Compound; Space group; System; Theory; Remark; Result; lab value
bcc magnesium; -; -; EAM (force field); -; "modulus of rigidity (Hill average) 19.22 GPa; polycrystalline Young's modulus (Hill) 51.85 GPa; relative energy vs. the P63/mmc polymorph 7.13 meV per atom; Voigt-Reuss-Hill Poisson ratio ν_VRH 0.349"; "Mg (A3, P63/mmc): Poisson's ratio 0.291 (298 K); Mg (P63/mmc): shear modulus 17 GPa (298 K, annealed), Young's modulus 44.8 GPa (cast)"
MgW; Cmmm; -; DFT (PBEsol); -; minimum optical phonon frequency ω_min at the Γ point (imaginary modes negative) 112.9 cm^-1; -
BaPbZr₂O₆; Cm; -1.5% biaxial strain in the (100) plane; DFT (PBEsol); -; "a 6.024 Å; unit cell dimension b 5.793 Å; lattice parameter c 8.204 Å; density ρ 7.226 g/cm3; average nearest-neighbor distance ⟨dNN⟩ 2.148 Å; min. Zr–1NN distance 2.031 Å"; -
Nb3Sn; Pm-3m; +1.2% shear strain between [001] and [110]; DFT (PBEsol); -; "average nearest-neighbor distance ⟨dNN⟩ 2.938 Å; min. Sn–1NN distance 2.938 Å; longest Sn–X distance (X = first-shell neighbor) 2.963 Å"; -
WTiSi₂; Pm; -; DFT (PBEsol); -; mean density of states in a window of roughly ±0.4 eV centred on EF 0.560 states/eV per atom; -
Nb₂Mo₂CAs₃; P3m1; -; SCAN; doubtful: it includes the strain energy of another functional's geometry; formation energy from the elements -0.31 eV atom⁻¹; -
LiMgBO₃ (lithium magnesium borate); C2/c; -; DFT (PBEsol); -; "density ρ 2.770 g/cm3; average nearest-neighbor distance ⟨dNN⟩ 1.606 Å; a 4.683 Å; unit cell dimension b 9.062 Å; lattice parameter c 5.376 Å; lattice angle β of the conventional cell 108.8 degrees"; -
Sr₃ZrHfTiO₉; Amm2; -0.75% biaxial strain in the (100) plane; DFT-LDA; -; calculated minimum vertical band gap 2.884 eV; -
Li₅TaO₅; C2/m; +0.8% uniaxial strain along [100]; hybrid DFT (HSE06); -; calculated minimum vertical band gap 5.364 eV; -
Mg₅STe₄; R3m; -; DFT (PBEsol); -; average electron effective mass 0.22 m₀; -
HfNbC₂; P4/mmm; -; RPBE; -; formation energy from the elements -0.82 eV atom⁻¹; -
Sn₂Ge₃Si₃; Pm; +2.4% biaxial strain in the (001) plane; PET-OMAD-S (machine-learned potential); -; "strain energy 10.81 meV per atom; average of the two in-plane principal stresses (tension taken as positive) 2.879 GPa"; -
HfTi₂NiSi₄; Pm; -0.75% biaxial strain in the (100) plane; DFT (r2SCAN); -; "a 4.945 Å; unit cell dimension b 3.666 Å; lattice parameter c 6.736 Å; density ρ 6.141 g/cm3; average nearest-neighbor distance ⟨dNN⟩ 2.408 Å; min. Ti–1NN distance 2.598 Å"; -
CsRbHfF6; P3m1; -; PET-MAD-S 1.6 (machine-learned potential); -; mean atomic volume 18.3 Å3/atom; -
SrPbTiSnO₆; P4mm; -; DFT (PBEsol); -; formation energy from the elements -2.36 eV atom⁻¹; -
BiMoN₃; P4mm; -; DFT (PBE); -; mean density of states in a window of roughly ±0.2 eV centred on EF 0.130 states/eV per atom; -
Ba₂ZrTiO₆; Amm2; -; GLLB-SC; -; average electron effective mass 0.99 m₀; -
Al₄P₃As; Amm2; -3.6% biaxial strain in the (001) plane; DFT-LDA; -; minimum optical phonon frequency ω_min at the Γ point (imaginary modes negative) 67.39 cm^-1; -
CsCl-type cesium auride; -; at 1 GPa; DFT (PBE); -; mean atomic volume 38.8 Å3/atom; CsAu (Pm-3m) at ambient pressure: volume 38.71 Å³/atom (diffraction)
Eu2Au2In; P4/mbm; -; PBE+U; -; "a 8.098 Å; lattice parameter c 4.227 Å"; -
In₃Sb₃Se₄Te₅; Cm; -; PET-OMat-S+D3(BJ) (machine-learned potential); -; minimum optical phonon frequency ω_min at the Γ point (imaginary modes negative) 38.95 cm^-1; -
Ga₂Al₂SiO₈; C2/m; -; MACE-MPA-0 (machine-learned potential); -; minimum optical phonon frequency ω_min at the Γ point (imaginary modes negative) 149.2 cm^-1; -
WMoC₂; Pmm2; +1.6% uniaxial strain along [010], other dimensions held; PW91; -; "mean density of states in a window of roughly ±0.2 eV centred on EF 0.192 states/eV per atom; average Fermi velocity 4.774 10⁵ m/s"; -
TiOsSb; P31m; -; DFT (PBEsol); -; mean density of states in a window of roughly ±0.2 eV centred on EF 0.578 states/eV per atom; -
HfZrSe₂Te₂; -; two-dimensional structure; MS2; -; mean density of states in a window of roughly ±0.2 eV centred on EF 0.196 states/eV per atom; -
K₄HgCS; R3m; -1% biaxial strain in the (0001) plane; hybrid DFT (HSE06); -; calculated minimum vertical band gap 1.035 eV; -
GeSiO4; Cmmm; -; DFT (PBE); -; mean atomic volume 8.9 Å3/atom; -
polar orthorhombic zirconia; -; -; DFT (PBE); -; calculated Eg 3.86 eV; ZrO2 (phase not stated): band gap 5.8 eV (indirect)
AsCoO₂S; Pmm2; at 4.5 GPa; DFT-LDA; -; magnetization M 0.00 μ_B/atom; -
Al2PAs; P3m1; -; DFT (r2SCAN); -; static dielectric constant 9.9; -
Pb₂In₂O₅; Ima2; -; DFT (PBE); -; "density ρ 7.912 g/cm3; average nearest-neighbor distance ⟨dNN⟩ 2.188 Å; a 16.11 Å; unit cell dimension b 6.270 Å; lattice parameter c 6.019 Å; Pb-site bond length averaged over the 7 nearest neighbours 2.713 Å"; -
HfZrO₄ (HZO); Cmmm; at 4 GPa; HSE06@PBE; -; calculated Eg 5.73 eV; -